| formula | space group | case | functional | remark | result | lab value |
|---|---|---|---|---|---|---|
| orthorhombic W3VSi4 | Pmmm | - | PET-OMat-S (machine-learned potential) | - | volume 14.2 Å³ per atom | - |
| hexagonal NbV3Au3 | P6mm | - | PET-OMat-S (machine-learned potential) | not the ground state | volume 17.0 Å³ per atom | - |
| monoclinic La2Al2SeS3 | Pm | - | HSE06 hybrid DFT | doubtful: the cell and its end members may not have kept one structure | energy of mixing from LaAlSe2 and LaAlS2 in the Pmn21 structure 8.881 meV/atom | - |
| rhombohedral Sn2Ge3S2Se3 | R3m | pressurized to 0.5 GPa | r2SCAN meta-GGA | without LO-TO splitting | highest zone-center phonon 257 cm⁻¹ | - |
| monoclinic Li2ZnSc2Se4S | Cm | - | r2SCAN meta-GGA | - | static dielectric constant 8.2 | - |
| D022 VNi3 | - | -0.8% [001] uniaxial strain | HSE06 hybrid DFT | - | calculated band gap 0.00 eV | - |
| monoclinic MgZn5CdTe7 | Cm | - | HSE06 hybrid DFT | - | mean distance from the Te site to its 4 nearest neighbours 2.708 Å | - |
| rhombohedral Sr2AuN | R-3m | - | PBEsol on HSE06 bands + SOC | - | electron mobility at 300 K (mean over directions) 296.9 cm²/(V s); electron mobility at 300 K (in the basal plane) 355.9 cm²/(V s); electron mobility at 300 K (along c) 178.9 cm²/(V s) | - |
| hexagonal LiI | P6_3mc | - | TASK | - | calculated smallest direct gap 7.366 eV | LiI (P63mc): optical gap 6.12 eV (film, exciton spectrum) |
| triclinic CdIn2SeTe3 | P1 | - | MS0 | - | formation energy -0.43 eV per atom | - |
| VP2 | C2/m | +1.6% uniaxial strain along [001], other dimensions held | r2SCAN meta-GGA | without LO-TO splitting | highest zone-center phonon 435 cm⁻¹ | - |
| cubic MgTiAuCu | F-43m | - | PET-MAD-S 1.6 (machine-learned potential) | - | longitudinal speed of sound in a polycrystal 4.053 km/s; transverse speed of sound in a polycrystal 1.903 km/s; elastic Debye temperature 253.8 K | - |
| monoclinic MoSnO2 | C2/m | - | HSE12s | - | calculated band gap 0.00 eV | - |
| tetragonal InNbO4 | I-4m2 | - | GGA-PBEsol | - | volume 13.9 Å³ per atom | InNbO4 (P2/c): volume 11.96 Å³/atom (diffraction) |
| monoclinic Y2CoAl3 | Cm | - | r2SCAN meta-GGA | - | formation energy -0.41 eV per atom | - |
| monoclinic ordered Hf0.5Ti0.5Si2 | C2/m | - | HSE06 hybrid DFT | - | calculated band gap 0.00 eV | - |
| tetragonal MnCo2Pd | P4mm | pressurized to 3 GPa | AM05 | - | calculated band gap 0.00 eV | - |
| monoclinic SrZn2InSi | C2 | - | GGA-PBEsol | - | density of states within about 0.4 eV of the Fermi level 0.235 states/eV per atom; highest zone-centre vibration of the computed cell 325.4 cm⁻¹ | - |
| In2Sb | P63/mmc | - | rVV10 | - | formation energy 0.00 eV per atom | - |
| orthorhombic InGa4As2Sb3 | Imm2 | (001) in-plane biaxial strain of +2% | MACE-MPA-0+D3(BJ) (machine-learned potential) | - | lowest optical phonon at the zone centre (negative if imaginary) 43.82 cm⁻¹ | - |
| TaNbMo6 | P4/mmm | - | HSE06 hybrid DFT | - | volume 15.9 Å³ per atom | - |
| hexagonal Zr2TiMnAl3 | P6mm | - | PBEsol+DMFT | - | largest lasting moment of a d shell in the paramagnet 2.342 μB; largest instantaneous moment of a d shell 2.937 μB | - |
| triclinic CsTlAg2Br3Cl | P1 | - | SOGGA | doubtful: it includes the strain energy of another functional's geometry | formation energy -0.85 eV per atom | - |
| orthorhombic TiNbTaC3 | Imm2 | - | GGA-PBEsol | without LO-TO splitting | highest zone-center phonon 667 cm⁻¹ | - |
| tetragonal NbAs | I4_1md | - | PET-MAD-S 1.6 (machine-learned potential) | without LO-TO splitting | highest zone-center phonon 270 cm⁻¹ | highest zone-centre phonon 268 cm⁻¹ (at room temperature, by Raman spectroscopy, on a single crystal) |
| tetragonal BaZn3Al4 | P4/mmm | - | PET-MAD-S 1.6 (machine-learned potential) | - | lowest optical phonon at the zone centre (negative if imaginary) 80.03 cm⁻¹ | - |
| monoclinic CdCu2SnTe3Se | Cm | - | r2SCAN meta-GGA | - | mean distance from the Cd site to its 4 nearest neighbours 2.796 Å | - |
| orthorhombic LiTiNO | Pmmn | - | GGA-PBEsol | - | lattice constant a 2.948 Å; lattice constant b 4.049 Å; lattice constant c 6.011 Å; density 3.925 g/cm³; mean distance to the nearest neighbour 2.009 Å | - |
| NiSe2 | P-3m1 | - | HSE06+D3(BJ) | - | lowest optical phonon at the zone centre (negative if imaginary) 141.3 cm⁻¹ | - |
| tetragonal HfTiZnIn | P4mm | - | MS-B86bl | - | volume 18.3 Å³ per atom | - |
| tetragonal Sr2Cu2SSeF2 | P4mm | - | SevenNet-l3i5 (machine-learned potential) | - | volume 17.9 Å³ per atom | - |
| tetragonal PtNi4 | I4/m | - | DFT-LDA | - | density of states within about 0.4 eV of the Fermi level 1.599 states/eV per atom; spin polarisation near the Fermi level -48.55 %; largest spin moment on one atom 0.627 μB | - |